Simulation summary

## C2H9N11O8 [C2/c], at 0.5 GPa
r2SCAN+D3(BJ) results
unit cell dimension a: 11.52 angstrom
cell parameter along the b axis: 8.084 angstrom
calculated density: 1.984 g cm⁻³
mean NN distance: 1.142 angstrom
minimum first-shell distance around C: 1.311 angstrom
largest C–ligand distance in the first coordination shell: 1.369 angstrom
expt.: C2H9N11O8 (C2/c): a = 11.892, b = 8.131, c = 13.038 Å (295 K, X-ray diffraction, on the paper's own axes)

## C14H20MnN2O10 [P-1]
r2SCAN+D3(BJ) results
unit cell dimension a: 5.349 angstrom
c-axis length: 9.920 angstrom
calculated density: 1.730 g cm⁻³
mean NN distance: 1.131 angstrom
expt.: a = 5.419, b = 9.05, c = 10.044 Å (single crystal, 295 K, single-crystal diffraction, on the paper's own axes)